First-principles data

When Fe2P2O7 [P-1, No. 2] is calculated with r²SCAN+U, the cell volume per atom is 11.2 Å³ per atom. Experiment gives it a volume of 11.12 Å³/atom (diffraction).

We ran r²SCAN+D4 on SiICl2 [C2/m, No. 12] and found that its cell volume per atom is 35.6 Å³ per atom.

When Na5Li6Mg2 [P6/mmm] is calculated with DFT (r2SCAN), the cell volume per atom is 27.6 Å³ per atom.

When KTaO5Te [C2/m, No. 12] is calculated with DFT (r2SCAN), the cell volume per atom is 16.7 Å³ per atom.